Computed values

At the PBEsol0 level, SnSi7 [Amm2] (-1% (001) biaxial strain) shows a calculated direct band gap of 1.603 eV.
At the DFT (PBEsol) level, Pb2RbCsI6 [P4/mmm] shows a cell length a of 6.255 Å, a lattice parameter c of 12.51 Å, a density of 4.730 g/cm³ and a mean nearest-neighbour distance of 3.384 Å.
At the DFT (PBE) level, quartz (SiO2) [P3121] (+2% (11-20) biaxial strain) shows a strain perpendicular to the (11-20) plane of -0.007 %.
According to DFT (PBEsol), wurtzite GaN [P63mc] (-1% uniaxial deformation along [0001]) has a cell length a of 3.189 Å, a lattice parameter c of 5.134 Å, a density of 6.150 g/cm³, a mean nearest-neighbour distance of 1.944 Å, a shortest bond length from Ga to its first coordination sphere of 1.944 Å and a maximum first-shell bond length around gallium of 1.944 Å. Experimentally, unstrained GaN (P63mc) has a density of 6.1 g/cm³ (298 K). Experimentally, unstrained GaN (wurtzite, P63mc) has a = 3.19, c = 5.19 Å (300 K).
At the revPBE level, TaO2Cl [P4/mmm] (remark: doubtful) shows a harmonic mean of the directional hole effective masses of 1.886 m₀.
At the PBEsol+D3(BJ) level, GaBiSe2Te [P3m1] shows an average DOS within approximately ±0.4 eV of the Fermi level of 0.252 states/eV per atom.
At the DFT (PBE) level, β-Sn3N4 [P63/m] shows a formation energy from the elements of 0.43 eV per atom.
At the CHGNet 0.3.0 (machine-learned potential) level, SnGeO4 [Cmmm] (+3% equibiaxial strain in (010), other strain components zero) shows a lowest zone-center optical phonon frequency (negative if imaginary) of 123.7 1/cm.
According to DFT (PBE), an atomically thin sheet of GeS has an average in-plane Young's modulus Y2D of 18.18 N/m.
According to r2SCAN meta-GGA, Li2CdPb [Fm-3m] (remark: without LO-TO splitting) has a highest Γ-point phonon frequency of 284 1/cm.
At the DFT-LDA level, an atomically thin sheet of Bi2Sb2Te3Se3 (ε_biax = -0.8% in plane) shows an ionisation energy of 5.29 eV.
According to PBE+D3(BJ), BiVSe4 [P-6m2] (+1.5% shear strain between [11-20] and [0001]) has a mean nearest-neighbour distance of 2.712 Å, a shortest bond length from Bi to its first coordination sphere of 2.883 Å and a maximum first-shell bond length around bismuth of 2.883 Å.
According to AM05, Nb2C [P-3m1] has a calculated VBM–CBM gap of 0.00 eV. Experimentally, NbC0.5 (alloy, orthorhombic) has a band gap of 0 eV (a metal, no gap).
At the MACE-MPA-0 (machine-learned potential) level, CuIn5O8 [F-43m] (+1.5% uniaxial strain along [001]) shows an E(ε) − E(0) of 0.867 meV atom⁻¹ and a uniaxial tensile stress (negative in compression) of 1.349 GPa.
According to DFT (PBE), TaVSi2 [Cmmm] has a cell volume per atom of 14.5 A^3/atom.
At the DFT (PBE) level, orthorhombic WP (+0.75% (001) biaxial strain) shows an average DOS within approximately ±0.2 eV of the Fermi level of 0.422 states/eV per atom, an E(ε) − E(0) of 1.437 meV atom⁻¹ and a half-trace of the in-plane stress tensor (compression negative) of 2.178 GPa.
According to PET-OMat-S (machine-learned potential), Y2GaH9 [P-3m1] has a formation energy from the elements of -0.06 eV per atom.
At the DFT (PBE) level, Pb6Se5Te [P3m1] shows a density of 6.445 g/cm³, a mean nearest-neighbour distance of 3.055 Å, a cell length a of 5.304 Å, a lattice parameter c of 18.67 Å and a Pb-site bond length averaged over the 4 nearest neighbours of 3.066 Å.
At the MACE-MPA-0+D3(BJ) (machine-learned potential) level, TiSiO4 [F-43m] shows a polycrystalline shear modulus in the Voigt-Reuss-Hill approximation of 25.99 GPa, a Young's modulus (Voigt–Reuss–Hill average) of 72.10 GPa, an elastic tensor component C11 of 127.8 GPa, an elastic tensor component C12 of 95.70 GPa, an elastic tensor component C44 of 35.92 GPa and a Poisson's ratio (Voigt–Reuss–Hill average) of 0.387.
At the PBE+D3 level, hexagonal CdS (+2.4% uniaxial deformation along [0001]) shows an E(ε) − E(0) of 2.708 meV atom⁻¹ and a uniaxial tensile stress (negative in compression) of 1.587 GPa.
According to DFT (PBEsol), Sc3BAlN5 [Cm] has a me* of 0.54 m₀.
At the BLYP level, ZnGaInO4 [R3m] (uniaxial strain ∥ [0001]: -3.6%, transverse dimensions constant) (remark: doubtful) shows a harmonic mean of the directional hole effective masses of 1.868 m₀.
According to DFT (PBE), Al2GaIn2Sb5 [R3m] (+1% uniaxial deformation along [1-100]) has an E(ε) − E(0) of 0.566 meV atom⁻¹ and a uniaxial tensile stress (negative in compression) of 0.598 GPa.
According to SevenNet-0 (machine-learned potential), Ti2HfN3 [Immm] has a polycrystalline shear modulus in the Voigt-Reuss-Hill approximation of 117.3 GPa, a Young's modulus (Voigt–Reuss–Hill average) of 308.8 GPa, a Poisson's ratio (Voigt–Reuss–Hill average) of 0.316, an aggregate compressional wave velocity VP of 7.206 km/s, a polycrystalline transverse sound velocity of 3.734 km/s and a Debye temperature derived from elastic moduli of 570.0 K.
At the DFT (PBEsol) level, GeSiO4 [P21] (uniaxial strain ∥ [001]: +1.6%, transverse dimensions constant) shows a shortest bond length from Si to its first coordination sphere of 1.619 Å and a maximum first-shell bond length around silicon of 1.631 Å.
At the rSCAN level, a sheet of PbHgBr4 shows an ionisation energy of 7.06 eV.
At the MACE-MPA-0 (machine-learned potential) level, Ni2GeSi [P21] (+2.4% (001) biaxial strain) shows a cell volume per atom of 12.3 A^3/atom.
At the DFT (PBE) level, CLYC (YLiCs2Cl6) (-0.8% uniaxial deformation along [001]) shows a cell volume per atom of 29.8 A^3/atom. When unstrained YLiCs2Cl6 (Fm-3m) is measured, the volume is 28.82 Å³/atom (diffraction).
According to DFT (PBE), SnInSc6C2 [Fm-3m] (+1% uniaxial deformation along [110]) has a cell volume per atom of 18.8 A^3/atom.
At the r2SCAN meta-GGA level, LiPdIn2 [Fm-3m] shows a lowest zone-center optical phonon frequency (negative if imaginary) of 118.8 1/cm.
At the r2SCAN+rVV10 level, MoWSn2S8 [Pmm2] (-1.5% (100) biaxial strain) (remark: doubtful: it includes the strain energy of another functional's geometry) shows an E(ε) − E(0) of -4.944 meV atom⁻¹.
At the PET-OMat-S (machine-learned potential) level, Al10ReTa [P312] shows a lowest zone-center optical phonon frequency (negative if imaginary) of 110.9 1/cm.